Computed values

an estimate of Ce³⁺'s light (PBEsol ΔSCF and a learned potential's force constants) run on yttrium oxyfluoride (YOF) in P21/c, no. 14 finished: Ce(III) luminescence Stokes shift (est.) = 0.19 eV, estimated bandwidth of each component of the Ce³⁺ emission doublet at 300 K = 181 meV